We ran hybrid DFT (HSE06) on KTaN2 (110) (space group I-42d, No. 122) (8.2 Å film) and found that its calculated minimum direct band gap is 1.823 eV. Experiment gives bulk KTaN2 (Pbca) a band gap of 2.5 eV (powder, diffuse reflectance). We ran DFT (LDA) on a slab cut parallel to the (110) plane of lithium chloride (about 12 Å thick) and found that its conduction band minimum below the vacuum level is 2.23 eV. When tin disulfide (space group Fm-3m, No. 225) is calculated with DFT-PBEsol, the calculated bandgap energy is 0.00 eV. When SnS2 (P-3m1) is measured, the band gap is 2.1 eV (n-type). We ran DFT (r2SCAN) on the Fe_Ir defect in Sr3CoIrO6 (space group R-3c, No. 167) (1 in 4) and found that its electronic density of states near the Fermi level (within about 0.4 eV) is 0.378 states/eV per atom, its DOS spin polarization near E_F is -87.01 %, its total spin magnetic moment of the cell is 17 μ_B and its max. atomic spin moment m_s is 2.728 μ_B. We ran DFT (LDA) on Sn4TeSe3 (space group Pm-3m, No. 221) and found that its ΔH_f is -0.41 eV atom⁻¹. When Nb4WGe3 (space group I4/mcm, No. 140) is calculated with PET-OMat-S (machine-learned potential), the cell volume per atom is 16.6 Å^3/atom. When the neutral Sn_Se defect in K2SnSeTe (space group P-1, No. 2) (30-atom cell) is calculated with DFT (r2SCAN), the maximum atomic displacement in the host lattice is 0.871 Å. When the Pb_In defect in BaInSnH (space group P3m1, No. 156) (1 in 9) is calculated with WC (remark: doubtful: it includes the strain energy of another functional's geometry), the energy of substitution is 0.95 eV. We ran r²SCAN+rVV10 on Mn substituting for Ti in Ti2NbIn (space group Fm-3m) (1 in 16) and found that its max. atomic spin moment m_s is 3.651 μ_B. When the neutral In_Ga defect (site 2 of 2) in InGa2Al3Sb6 (space group Cm, No. 8) (36-atom cell, from the pure elements) is calculated with r²SCAN+SOC (remark: doubtful: it includes the strain energy of another functional's geometry), the formation energy is 0.05 eV. When Ba2SiGe3 (space group Imm2, No. 44) is calculated with DFT-PBEsol, the density is 5.368 g cm⁻³, the average nearest-neighbour interatomic distance is 2.813 Å, the unit-cell edge length a is 4.303 Å, the lattice parameter b is 9.628 Å, the c-axis length is 7.775 Å and the average bond length from Si to its 3 closest atoms is 2.481 Å. We ran DFT-PBEsol on Fe5Co6Al (space group Immm, No. 71) and found that its cell volume per atom is 11.0 Å^3/atom. When the N_C defect in Ti6GaC (space group R-3, No. 148) (1 in 4) is calculated with r²SCAN+SOC, the electronic density of states near the Fermi level (within about 0.4 eV) is 0.906 states/eV per atom. When the (010) surface of AuAg5Zn6 (space group Cmmm) (13.1 Å film) is calculated with DFT (r2SCAN), the specific surface energy is 0.97 J/m^2. We ran r²SCAN+rVV10 on Al substituting for Co in Zr5CoPb3 (space group P63/mcm) (1 in 4) and found that its energy of substitution is -0.69 eV. We ran HSE06+D3(BJ) on the Se_S defect (site 3 of 6) in Bi3InS6 (space group Cm, No. 8) (1 in 18) and found that its calculated largest eigenvalue gap in the neighborhood of the Fermi level is 1.431 eV and its calculated E_LUMO − E_HOMO is 1.431 eV.